First-principles data

Co2Se3 (P21/m, monoclinic) (+1% uniaxial strain along [001], other dimensions held) was studied in r2SCAN meta-GGA, where its electronic DOS in a window of about ±0.2 eV centered on the Fermi energy equals 0.346 states/eV per atom.

Ag3Nb (P4/nmm, tetragonal) (-0.5% uniaxial strain along [001]) was studied in r2SCAN meta-GGA, where its reflectivity at 589 nm equals 66.74 %, its index of refraction at 589 nm equals 2.089, its extinction coefficient at 589 nm equals 3.948, its index of refraction at 193 nm equals 1.047 and its extinction coefficient at 193 nm equals 1.774.

FePt6Cd (P4/mmm) was studied in rMS-RPBEl (remark: doubtful: it includes the strain energy of another functional's geometry), where its formation energy from the elements equals -0.2 eV per atom.

Within MACE-MPA-0 (machine-learned potential), PtSiS (Pca21, orthorhombic) is found to have a polycrystalline shear modulus in the Voigt-Reuss-Hill approximation of 65.40 GPa, a Young's modulus (Voigt–Reuss–Hill average) of 170.9 GPa, a Poisson's ratio (Voigt–Reuss–Hill average) of 0.307, a longitudinal sound velocity vl (polycrystalline) of 5.264 km s⁻¹, a polycrystalline shear wave velocity of 2.780 km s⁻¹ and a Debye temperature derived from elastic moduli of 362.0 K.

Sc2O3 (C2/m, monoclinic) was studied in r2SCAN meta-GGA, where its mean atomic volume equals 12 Å3/atom. Experiment gives Sc2O3 (Ia-3) a volume of 11.92 Å³/atom (diffraction).

IrFeNb4Ta2 (Pm, monoclinic) was studied in r2SCAN meta-GGA, where its electronic DOS in a window of about ±0.2 eV centered on the Fermi energy equals 0.571 states/eV per atom.

ZnBa3Se4 (R-3c, rhombohedral) (+1.6% uniaxial strain along [0001], other dimensions held) was studied in B1WC, where its strong-absorption edge at α = 10 × 10⁴ cm⁻¹ equals 3.513 eV, its reflectivity at 589 nm equals 16.50 %, its index of refraction at 589 nm equals 2.368, its extinction coefficient at 589 nm equals 0.000, its index of refraction at 193 nm equals 2.278 and its extinction coefficient at 193 nm equals 1.838.

Within mBJ, TaLaBa2O6 (C2/m, monoclinic) (-1% uniaxial strain along [100]) is found to have a computed direct band gap of 4.998 eV.

Zn2Au2Sc3Ge2 (Cm, monoclinic) was studied in GGA-PBEsol, where its lowest Γ-point phonon frequency excluding acoustic modes (imaginary reported as negative) equals 37.13 1/cm.

SiF4 (C2/c, monoclinic) (+1% biaxial strain in the (001) plane) was studied in HSE06+D3 (remark: doubtful), where its harmonic average of the effective mass of holes over crystal directions equals 7.773 m0.

rock-salt VN (Fm-3m) (at 8 GPa) was studied in GGA-PBEsol, where its mean atomic volume equals 8 Å3/atom. As measured, VN (Fm-3m) at ambient pressure has a volume of 8.79 Å³/atom (diffraction).

Within OFR2, InAg7 (Fmmm, orthorhombic) is found to have a formation energy from the elements of 0.0 eV per atom.